DFT results

## Nb2Ru3Al (Cmmm)
GGA-PBEsol results
volume: 14.7 A^3/atom

## intermetallic CrAl2Ga2 (Fmmm)
GGA-PBEsol results
bulk modulus K: 97 GPa

## Zn5S4Te (R3m)
r²SCAN results
remark: without LO-TO splitting
highest-frequency Γ mode without LO–TO splitting: 339 cm^-1

## TiNbN2 (Pmma)
HSE results
enthalpy of formation: -1.48 eV atom⁻¹

## InPS4 (I222)
r2SCAN0 results
computed band gap Eg: 4.11 eV
measured: InPS4 (I-4): band gap 3.44 eV

## titanium zirconium bismuth antimonide Ti4Zr4Bi3Sb (Amm2)
GGA-PBEsol results
remark: doubtful: the cell and its end members may not have kept one structure
energy relative to the composition-weighted average of TiZrBi and TiZrSb in their I4/mmm forms: 3.310 meV atom⁻¹

## scandium indium bismuth oxide ScInBiO2 (I4mm), +2.4% equibiaxial strain in (001), other strain components zero
vdW-DF results
density of states within about 0.2 eV of the Fermi energy: 0.245 states/eV per atom

## Li2H6PtO6 (P-3), -2.25% equibiaxial strain in (0001), other strain components zero
HSE06+D3 results
computed band gap Eg: 4.61 eV

## titanium germanide TiGe2 (I4/mmm), with the lattice vectors of WGe2
SOGGA11 results
remark: without LO-TO splitting
highest-frequency Γ mode without LO–TO splitting: 237 cm^-1

## CuAgGeS2Te (Cm), (010)-plane biaxial strain: +1.5%
PET-MAD-S 1.6 (machine-learned potential) results
volume: 23.4 A^3/atom

## Pd2AgZn6 (P-62m)
r2SCAN+SOC results
density of states within about 0.2 eV of the Fermi energy: 0.265 states/eV per atom

## BAl2P2As (I-4m2)
PBEsol on HSE06 bands + spin-orbit coupling results
directionally averaged electron mobility at 300 K: 421.2 cm² V⁻¹ s⁻¹
μn (⊥ c, T = 300 K): 586.1 cm² V⁻¹ s⁻¹
electron mobility along the c axis at 300 K: 91.24 cm² V⁻¹ s⁻¹
directionally averaged hole mobility at 300 K: 416.0 cm² V⁻¹ s⁻¹
hole drift mobility μp (⊥ c, T = 300 K): 434.6 cm² V⁻¹ s⁻¹
hole mobility along the c axis at 300 K: 378.6 cm² V⁻¹ s⁻¹

## TaNS (C2/m)
r²SCAN results
volume: 19.5 A^3/atom

## zinc vanadium oxide ZnV2O6 (Amm2)
HSE results
lattice parameter along the a axis: 5.136 angstrom
cell parameter along the b axis: 5.411 angstrom
lattice constant c: 9.683 angstrom
mass density: 3.249 g cm⁻³
avg. NN distance rNN: 1.736 angstrom
measured: ZnV2O6 (C2): density 4350 kg/m³

## 1T-TiTe2 (P-3m1), uniaxially strained by +0.5% along [1-100]
r²SCAN results
computed band gap Eg: 0.00 eV
measured: unstrained TiTe2 (P-3m1): band gap 0 eV (metallic, no gap)

## Ti3ZnGa3Ge2 (P-62m)
OFR2 results
remark: doubtful: it includes the strain energy of another functional's geometry
enthalpy of formation: -0.26 eV atom⁻¹

## intermetallic WPdPt (Cmcm)
r2SCAN-L results
enthalpy of formation: -0.18 eV atom⁻¹

## Hf4GaAlN2 (P-6m2)
GGA-PBEsol results
C33: 269.7 GPa
C44: 126.6 GPa
Poisson's ratio from the Hill-averaged bulk and shear moduli: 0.230
longitudinal sound velocity vl (polycrystalline): 5.251 km s⁻¹
polycrystalline transverse sound velocity: 3.111 km s⁻¹
θD from elastic constants: 413.5 K

## HgZn7S6Te2 (P3m1)
TPSSh results
computed minimum direct energy gap: 0.804 eV

## cesium potassium actinium telluride CsK2Ac3Te6 (C2/m)
GGA-PBEsol results
static dielectric constant κ: 12.5

## In2GaAlSb3As (P1)
r²SCAN results
volume: 30.2 A^3/atom

## CaHSCl (P63mc)
r²SCAN results
volume: 23.9 A^3/atom

## Ru2Al3 (I4/mmm), +2% uniaxial strain along [100], other dimensions held
HSE results
density of states within about 0.2 eV of the Fermi energy: 0.185 states/eV per atom
strain-induced change in total energy: 5.960 meV atom⁻¹
uniaxial stress (+ tensile, − compressive): 6.967 GPa

## Hg3ZnTe4 (I-42m)
Stillinger-Weber (force field) results
volume: 32.3 A^3/atom